Simulation summary

am-InGaZnO4, Zn atom (neighbours O at 1.92, 1.95 and 2.02 Å; nearest metal In at 2.84 Å; 1.87 Å from the defect) at an O vacancy (charge +1; the missing O was bonded to 3 In and 1 Zn; nearest metals In at 1.8 Å, Zn at 1.9 Å, In at 2.5 Å, In at 2.6 Å and Ga at 3.5 Å) by LAK on r²SCAN geometries (remark: not checked against measurements; a learned potential made the glass; the isotropic part lacks core polarization; this form is never the stable one in HSE06) -> isotropic ⁶⁷Zn hyperfine coupling 102 MHz, principal ⁶⁷Zn hyperfine value (smallest in size) 89.0 MHz, principal ⁶⁷Zn hyperfine value (middle in size) 96.0 MHz, principal ⁶⁷Zn hyperfine value (largest in size) 121 MHz
CaIr2Ge2 (space group No. 139), cell and coordinates from the r²SCAN meta-GGA by LAK -> mean Fermi velocity 7.46 ×10⁵ m/s
monoclinic zirconium oxide, averaged over crystallographic directions by r²SCAN + Boltzmann transport (3- and 4-phonon and isotope scattering) (remark: not checked against measurements; the host's anharmonic force constants fit less well than usual) -> lattice thermal conductivity at 300 K (free paths limited by boundaries to 20 nm) 5.22 W/(m K), lattice thermal conductivity at 300 K (free paths limited by boundaries to 100 nm) 7.69 W/(m K), lattice thermal conductivity at 300 K (free paths limited by boundaries to 1000 nm) 10.0 W/(m K)
amorphous HfO2 with 6.7 F per nm², reaction HfI2* + 2 F* → Hf vacancy + HfF2I2(g) at a top Hf atom (originally bonded to 5 F and 1 O), 1.19 nm² cell by ωB97M-V//r²SCAN+rVV10 (remark: not checked against measurements; a state may be metastable; one patch of a glass that a learned potential made; the surface is metastable, as it has a lower form) -> desorption energy of the etch product 4.53 eV
Cl-atom loss on electron ionization of gaseous RhFCl (products: RhF⁺ + Cl + 2 e⁻) by PBE0-D3(BJ)//ωB97X-D3(BJ) (remark: not checked against measurements) -> thermochemical threshold energy at 0 K 12.68 eV
Pt5Al3 (space group No. 55) by optB88-vdW//rev-vdW-DF2 -> energy of formation -0.91 eV per atom [expt.: formation enthalpy -704 kJ/mol (quoted from the de Boer and Pretorius compilations)]
iridium dioxide (space group No. 136), rutile-type by RPBE -> lattice constant a 4.567 Å, lattice constant c 3.192 Å [expt.: a = 4.49, c = 3.14 Å (rutile)]
gas-phase ion-pair formation e⁻ + BMe3 → BMe2⁺ + CH3⁻ + e⁻ by ωB97M-V//ωB97X-D3(BJ) (remark: not checked against measurements) -> thermochemical threshold energy at 0 K 10.30 eV